Calculated properties

[HSEsol] K10Pt5Cl24 in #123: calculated band-gap energy = 1.7 eV
[DFT-r2SCAN] Ta4Ga3C3 in #164: calculated band-gap energy = 0.0 eV
[DFT-HSE06] LiPrTiO4 in #129 (remark: 4f levels left out): calculated band-gap energy = 4.1 eV
[DFT-r2SCAN] Ba3TiTc2O9 in #38: calculated band-gap energy = 1.4 eV
[DFT-HSE06] lithium aluminum oxide in #227: calculated band-gap energy = 8.3 eV
[GW (G0W0@r2SCAN)] Rb3Pt2Sc3S10 in #8, start: r²SCAN: calculated band-gap energy = 2.7 eV
[DFT-HSE06] Sc2Cl3 in C2/m: calculated band-gap energy = 1.1 eV
[GW (G0W0@r2SCAN)] cinnabar HgTe in P3121, start: r²SCAN: calculated band-gap energy = 1.0 eV; vs experiment: HgTe (zincblende, F-43m): band gap 0.0 eV (298 K, zero-gap, direct)
[r2SCAN+rVV10] nickel(II) fluoride in #162: calculated band-gap energy = 3.1 eV; vs experiment: NiF2 (P42/mnm): band gap 9.0 eV
[DD-r2SCANH with spin-orbit coupling] Zn2(BO3)(OH) in #4: calculated band-gap energy = 7.1 eV; vs experiment: band gap 5.33 eV (powder, 295 K, diffuse reflectance)
[PBE0] CdClF in #129: calculated band-gap energy = 4.6 eV
[DFT-HSE06] Au3AlCl6 in #12: calculated band-gap energy = 3.1 eV
[DFT-PBE] NiRhAs in #129: calculated band-gap energy = 0.0 eV
[r2SCANh] lithium indium selenide in #166: calculated band-gap energy = 1.8 eV; vs experiment: LiInSe2 (Pna21): band gap 2.86 eV
[DFT-HSE06] SrPdO3 in #221: calculated band-gap energy = 0.0 eV
[DFT-HSE06] LaSbSiO6 in #149: calculated band-gap energy = 5.8 eV
[DFT-HSE06] thallium tetrafluoroaluminate in #63: calculated band-gap energy = 5.2 eV
[HSEsol] BiTh3Se4Br in #6: calculated band-gap energy = 0.4 eV
[DFT-HSE06] sulvanite-type copper tantalum selenide in #215: calculated band-gap energy = 2.4 eV; vs experiment: band gap 2.35 eV
[r2SCANh] BaCuSc(CN2)3 in #173: calculated band-gap energy = 3.1 eV
[r2SCANh] CaSnSiO5 in C2/c: calculated band-gap energy = 5.2 eV
[DFT-HSE06] Al7O3N5 in #160: calculated band-gap energy = 3.6 eV
[DFT-HSE06] aluminum arsenate in #109: calculated band-gap energy = 2.9 eV
[DFT-r2SCAN] MnPdBe2 in Fm-3m: calculated band-gap energy = 0.0 eV